Calculated properties

Hf$_3$N$_4$ (Fd-3m) was studied in GGA-PBE, where its B$_0$ equals 214 GPa. Measurements on Hf3N4 (I-43d) find a bulk modulus of 227 GPa (powder, compression measurements).
Within PET-OMat-S+D3(BJ) (machine-learned potential), Mg$_2$CdO$_3$ (Immm) (+1.5% biaxial strain parallel to (001)) is found to have an energy difference ΔE with respect to the unstrained lattice of 4.401 meV/atom and a mean biaxial stress (tension positive) of 4.235 GPa.
BiSb (R3m) (uniaxial strain ∥ [0001]: +4.5%, transverse dimensions constant) was studied in DFT-LDA, where its energy difference ΔE with respect to the unstrained lattice equals 8.756 meV/atom and its σ (uniaxial, tension positive) equals 2.018 GPa.
SnSiO4 (Cmmm) (+1.5% biaxial strain in the (010) plane) was studied in rigid-ion Morse (force field), where its volume per atom equals 10 A^3/atom.
TiWN$_2$ (R-3m) was studied in PET-OMAD-S (machine-learned potential), where its volume per atom equals 10 A^3/atom.
Within GGA-PBE, Co$_2$Ag$_2$AlAs (P3m1) (+4.5% uniaxial deformation along [0001]) (remark: doubtful) is found to have a total magnetic moment per atom of 0.0 μB per atom.
Within r²SCAN, MoSiAs (P4/nmm) (in the unit cell of NbSiAs) is found to have a lowest ω$_{opt}$(Γ) (< 0 if imaginary) of 111.4 cm-1.
AgLiH$_2$O$_2$ (Pm) (under an applied pressure of 16 GPa) was studied in r²SCAN, where its theoretical minimum direct energy gap equals 2.580 eV.
Co4HfZrSi4 (Cmmm) was studied in GGA-PBE, where its unit-cell edge length a equals 5.283 angstrom, its unit-cell parameter b equals 9.637 angstrom, its c-axis lattice parameter equals 5.282 angstrom, its ρ$_{calc}$ equals 7.629 g/cm^3 and its nearest-neighbor distance averaged over all atoms equals 2.370 angstrom.
FeIrNi$_2$ (Pmm2) was studied in GGA-PBE, where its DOS near E$_F$ (about ±0.2 eV) equals 1.184 states/eV per atom, its spin polarization ratio near the Fermi energy equals -2.81 % and its largest local magnetic moment (spin contribution) equals 2.860 Bohr magnetons.
Within r²SCAN, MgSiO3 (R3c) (-2.4% biaxial strain in the (0001) plane) is found to have a theoretical electronic band gap of 6.3 eV. Experiment gives unstrained MgSiO3 (enstatite, Pbca) a band gap of 8.8 eV (300 K, normal-incidence specular reflectance).
Within GGA-PBEsol, bcc Fe (relaxed from Fmmm) is found to have a largest local magnetic moment (spin contribution) of 2.120 Bohr magnetons and a total energy with respect to the body-centered cubic phase of -0.54 meV/atom. When Fe (Im-3m) is measured, the ordered moment is 2.175 μB (α, for Fe, 300 K, spin moment).
Within GGA-PBE, SrPtAs (P6$_3$/mmc) (-3.6% uniaxial deformation along [1-100]) is found to have a mean transverse strain ε$_{trans}$ of 1.367 %.
Within DFT-LDA, ZnSnO$_2$ (Imma) (in the unit cell of CdSnO$_2$) is found to have a theoretical minimum direct energy gap of 1.042 eV.
SrAg$_2$As$_2$ (P4/nmm) was studied in PET-OMat-S (machine-learned potential), where its stiffness matrix element C44 equals 18.11 GPa, its Poisson's ratio (Hill) equals 0.370, its longitudinal sound velocity v$_l$ (polycrystalline) equals 3.583 km s⁻¹, its transverse sound velocity v$_t$ of the polycrystalline aggregate equals 1.629 km s⁻¹ and its θ$_D$^el equals 193.0 K.
Within r²SCAN, TiRuNi2Si8 (P2/m) is found to have a volume per atom of 14 A^3/atom.
wurtzite GaN (+0.75% biaxial strain parallel to (0001)) was studied in Tersoff (force field), where its volume per atom equals 11 A^3/atom. In experiments on unstrained GaN (P63mc), the volume is 11.52 Å³/atom (diffraction).
Within DFT-LDA, hexagonal Ge$_2$Sb$_2$Te$_5$ (P-3m1) is found to have a theoretical electronic band gap of 0.3 eV. When it is measured, the optical gap is 0.5 eV (hexagonal).
Within DFT-LDA, IrCuAl$_2$ (P4/mmm) is found to have a formation energy of -0.6 eV per atom.
Within GGA-PBE, NbNiAl2 (I-4m2) (-1.5% biaxial strain in the (001) plane) is found to have a DOS near E$_F$ (about ±0.2 eV) of 0.841 states/eV per atom, an energy difference ΔE with respect to the unstrained lattice of 4.351 meV/atom and a mean biaxial stress (tension positive) of -3.307 GPa.
In$_4$P$_3$Sb (Cm) was studied in PET-OMat-S (machine-learned potential), where its isotropic shear modulus μ (Hill approximation) equals 26.96 GPa, its Hill-averaged Young's modulus equals 68.54 GPa, its Poisson's ratio (Hill) equals 0.271, its empirically predicted hardness H$_V$ equals 4.071 GPa, its longitudinal sound velocity v$_l$ (polycrystalline) equals 4.201 km s⁻¹ and its transverse sound velocity v$_t$ of the polycrystalline aggregate equals 2.354 km s⁻¹.
Within DFT-LDA, TiCo (Pm-3m) (+1.5% biaxial strain parallel to (001)) (remark: doubtful) is found to have an energy difference ΔE with respect to the unstrained lattice of 1.578 meV/atom and a mean biaxial stress (tension positive) of 1.504 GPa.
Within r²SCAN, IrCoAl$_4$ (P4/mmm) (remark: without LO-TO splitting) is found to have an ω$_{max}$(Γ) of 424 cm-1.
Within GGA-PBEsol, Cu$_2$AlGaO$_4$ (Imm2) (-1% biaxial strain parallel to (001)) is found to have an energy difference ΔE with respect to the unstrained lattice of 3.121 meV/atom and a mean biaxial stress (tension positive) of -4.568 GPa.